Computed values

1. Mg3Ga2O6 (space group R3m): AK13 theoretical band gap E_g 3.95 eV
2. cobalt phosphosulfide (space group P213): r2SCAN+rVV10 formation energy -0.68 eV per atom
3. In4SbN3 (space group P-43m): PET-OMAD-S (machine-learned potential) InSb–InN mixing energy (F-43m endmembers as reference) 294.3 meV per atom
4. Ti6O (space group P-31m), +2% equibiaxial strain in (11-20): SevenNet-l3i5 (machine-learned potential) cell volume per atom 15.6 A^3/atom; vs experiment: unstrained Ti6O (P-31m): volume = 15.43 Å³/atom (diffraction)